DFT results

According to DFT-r2SCAN, Al16Hf16MgNi31 in I-43m, No. 217 has a density of 9.58 g/cm³, an energy above competing phases of 36 meV/atom, a cohesive energy of 5.38 eV/atom and a states at Fermi level of 0.68 per eV per atom.
According to r2SCAN+rVV10, RbKBeSiSe4 in F222 has an energy of formation of -1.09 eV per atom.
According to DFT-r2SCAN, rock salt americium nitride has a net moment of 3.00 μB per atom.
At the r2SCAN+rVV10 level, the (001) surface plane of rhenium sulfide selenide (ReSeS) in P-1, No. 2 shows an ionization potential of 5.71 eV.
At the DFT-r2SCAN level, CsSc6Se8 in P2/m, No. 10 shows a shear modulus of 22 GPa and a Young's modulus of 57 GPa.
At the DFT-HSE06 level, NbTe2I2 in C2/m shows a calculated band gap of 0.76 eV.
At the DFT-HSE06 level, Al3Cu2O6Rb in R-3m, No. 166 shows a calculated least direct gap of 2.95 eV.
According to DFT-r2SCAN, ZrAuGa in P63mc has a volume of 18.6 Å³ per atom.
At the DFT-r2SCAN level, the (110) surface plane of BIn3O6 in Pnma, No. 62 shows a surface energy of 1.25 J/m².
According to r2SCAN+U, the (110) surface plane of Al2Cu2O5 in Pna21, No. 33 has an ionization potential of 5.71 eV.
At the r2SCAN+rVV10, against HSE06's band edges level, a H_i center in I2NbSeTe in P1, No. 1 shows a defect's donor level, below the conduction-band bottom of 1.31 eV, a defect's acceptor level, above the valence-band top of 0.67 eV, a defect's deepest level, from the nearer band edge of 0.67 eV and a formation energy of interstitial H⁺ at the valence-band top, from H2 gas of 1.33 eV.
In the lab, LuCoO3 (Pnma) shows a volume of 10.01 Å³/atom (diffraction). According to r2SCAN+U, LuCoO3 in P63cm has a volume of 11.7 Å³ per atom.
According to DFT (LDA), CsHf2Te3Se in P21/m has a volume of 33.3 Å³ per atom.
According to DFT-r2SCAN, CsSc2Te2 in I4/mmm, No. 139 has a shear modulus of 14 GPa and a Young's modulus of 35 GPa.
According to r2SCAN, without spin-orbit coupling, over all directions, BeS5Zn4 in I-4m2, No. 119 has a mean electron mass of 0.25 electron masses.
According to r2SCAN+rVV10, As2Ca5Se6Sr2Zn2 in P-3m1, No. 164 has an energy of formation of -1.89 eV per atom.
At the DFT-r2SCAN level, FeCoPt7 in P312 (remark: the magnetic order is undecided) shows a largest atomic moment of 3.50 μB, a magnetisation of 0.69 T, a size of the spin polarisation at Fermi level of 28 % and a lead of parallel spins over the best other order of 2 meV per magnetic atom.
According to DFT-r2SCAN, Cd15S16Se16Zn in R3, No. 146 has a binding energy of a hydrogen-like acceptor of 42.1 meV, a binding energy of a hydrogen-like donor of 40.6 meV, an orbital radius of a hydrogen-like donor of 11.8 Å and a static permittivity that screens a point charge of 15.3.
At the DFT-r2SCAN level, Au3Sc2GaO6 in C2/m shows a density of 8.87 g/cm³ and a cohesive energy of 5.22 eV/atom.
At the DFT-r2SCAN level, 6H-barium germanate in P63/mmc, No. 194 shows a shear modulus of 98 GPa and a Young's modulus of 244 GPa.
At the RPBE against the same mixture relaxed again level, Ge4Mo7Si12Ta in P4/mmm, No. 123 (compare: mixture) shows an energy in RPBE above the mixture of its competing phases of 30 meV per atom.
At the DFT-r2SCAN level, Mo2O7Sr in R-3m, No. 166 shows an energy of formation of -2.42 eV per atom.
According to r2SCAN+D4, the (001) surface plane of Nb2S in P4/nmm, No. 129 has a surface energy of 0.27 J/m².
At the DFT-r2SCAN level, PrNiSn3 in I4mm shows a density of 7.74 g/cm³ and a states at Fermi level of 0.307 per eV per atom.